Simulation summary

At the mBEEF level, a neutral In-site vacancy (site 1 of 5) in In$_5$AlN$_5$As [P1, no. 1] (24-atom cell, from the pure elements) (remark: doubtful: it includes the strain energy of another functional's geometry) shows a defect formation enthalpy ΔH$_f$ of 1.6 eV. At the HSE06+D3 level, a free-standing 2D crystal of Sn$_3$PtS$_8$ [P2/m, no. 10] (1 layer) shows an average nearest-neighbor distance ⟨d$_{NN}$⟩ of 2.478 Å, an out-of-plane distance between the outermost atoms of 2.947 Å, a lattice parameter along the a axis of 3.615 Å and a unit cell dimension b of 12.47 Å. At the AM05 level, a neutral Ti-on-Zr antisite in HfZr2TiO8 [C2/m] (36-atom cell, from the pure elements) (remark: doubtful: it includes the strain energy of another functional's geometry) shows a defect formation enthalpy ΔH$_f$ of 1.0 eV. According to HSE06, the (100) surface of Cs2AuBr7 [I4/mmm] (11.9 Å film) has a specific surface energy of 0.1 J/m². According to r2SCAN+rVV10, a neutral C self-interstitial in Ge$_6$C [R3m, no. 160] (42-atom cell, C-rich) (remark: doubtful: it includes the strain energy of another functional's geometry) has a defect formation enthalpy ΔH$_f$ of 1.0 eV. According to HSE06, tetragonal BaTiO$_3$ [P4mm, no. 99] has a calculated largest energy gap near the Fermi level of 3.311 eV and a calculated electronic gap between occupied and empty levels of 3.311 eV. In the lab, BaTiO3 (P4mm) shows a band gap of 3.05 eV (approximate value). At the PBEsol level, a neutral N vacancy (next to 6 Ti) in Zr2Ti2CrN5 [R3m] (40-atom cell, from the pure elements) shows a defect formation enthalpy ΔH$_f$ of 2.8 eV. At the r2SCAN level, a Pt-on-Pd substitution (next to 3 Ca and 6 In) in CaPdIn [P31m, no. 157] (1 in 9) shows a lattice parameter along the a axis of 7.520 Å, a lattice parameter c of 4.138 Å, an avg. dopant–NN distance (9 neighbors) of 2.896 Å and a relative variation of the volume per atom of -0.071 %. At the PBEsol level, the Pt$_7$Au$_2$ (0001) surface [P$\bar{3}$1m, no. 162] (13.7 Å film) shows a specific surface energy of 1.8 J/m². At the PET-MAD-S 1.6 (machine-learned potential) level, Ti$_3$Cu$_2$ [I4/mmm, no. 139] shows a lowest q = 0 optical phonon frequency ν$_{opt}$ (minus sign if imaginary) of 150.1 1/cm. According to PET-MAD-S 1.6 (machine-learned potential), the Mg$_5$Rh$_6$Cu (0 0 1) surface [Immm, no. 71] (6.5 Å film) has a specific surface energy of 1.8 J/m². At the LDA level, YAuSi [Cmc21] (remark: doubtful: it relaxed to a cell whose proportions differ from the given one's by over 8%) shows a mean atomic volume of 19 Å³ per atom. Experiment gives YAuSi (P63mc) a volume of 20.03 Å³/atom (diffraction).